Computed values

Q: What does optB88-vdW give for Co5Os [R32]?
A: The N(E) within ~0.4 eV of EF is 1.356 states/eV per atom, the spin polarisation near the Fermi level is -4.26 % and the highest spin magnetic moment among all atomic sites is 1.009 Bohr magnetons.

Task: estimate the PBE result for the (11-20) surface of TaNbN2 [P-6m2] (7.4 Å film).
Answer: N(E) within ~0.2 eV of EF 0.465 states/eV per atom

Task: estimate the PBE result for a neutral Al-on-Ta antisite in double perovskite Sr2AlTaO6 [Fm-3m] (40-atom cell) (remark: doubtful: the moment doesn't fit the electron count, so bands are partly filled on this k-mesh).
Answer: calculated widest DOS gap near the Fermi level EF 3.510 eV and calculated E_gap (HOMO-LUMO) 0.000 eV

Q: What does LAK give for the neutral point defect W(Nb) in NbWSe4 [P-6m2] (supercell size: 24 atoms, reference: pure elements) (remark: doubtful: it includes the strain energy of another functional's geometry)?
A: The formation energy is 0.82 eV.

Task: estimate the r2SCAN+rVV10 result for TaWMo2Si8 [Cmm2].
Answer: N(E) within ~0.4 eV of EF 0.223 states/eV per atom

Task: estimate the LDA result for the (11-20) surface of SnGe2SeTe2 [P3m1] (6.4 Å film) (remark: doubtful: the cell's symmetry or starting geometry may have kept it from a lower structure).
Answer: ionization potential (IP) 4.87 eV

Task: estimate the PBEsol result for CoFe [P-6m2].
Answer: a-axis lattice constant 2.422 Å, lattice constant c 3.867 Å, mass density 9.702 g/cc, average nearest-neighbor distance 2.386 Å and minimum interatomic distance 2.386 Å
When CoFe (phase not stated) is measured, the density is 8.3 g/cm³ (Permendur, nominal 50% Co).

Task: estimate the SevenNet-l3i5 (machine-learned potential) result for NbP [I41md].
Answer: volume 16.1 Å³ per atom

Q: What does HSE06@PBE give for the neutral point defect Se(Sn) (next to 4 S and 2 Se) in ordered SnSe0.5S1.5 [P-3m1] (36-atom host supercell)?
A: The calculated widest DOS gap near the Fermi level EF is 1.830 eV and the calculated E_gap (HOMO-LUMO) is 1.830 eV.

Q: What does HSE03 give for the (100) surface of tetragonal SrTiO3 [I4/mcm] (8.3 Å film)?
A: The calculated smallest direct gap is 3.644 eV.
As measured, bulk SrTiO3 (I4/mcm) has a band gap of 3.2 eV (single crystal, 4.2 K, spectroscopic ellipsometry).

Q: What does r2SCAN+D3(BJ) give for the (100) surface of In2O3 [C2/m] (19.3 Å film)?
A: The calculated smallest direct gap is 1.393 eV.
As measured, bulk In2O3 (Ia-3) has a band gap of 2.61 eV.

Q: What does PET-OMAD-S (machine-learned potential) give for the neutral point defect S(i) in K2Sb2HfS6 [P-3] (supercell size: 33 atoms, reference: pure elements)?
A: The formation energy is 0.77 eV.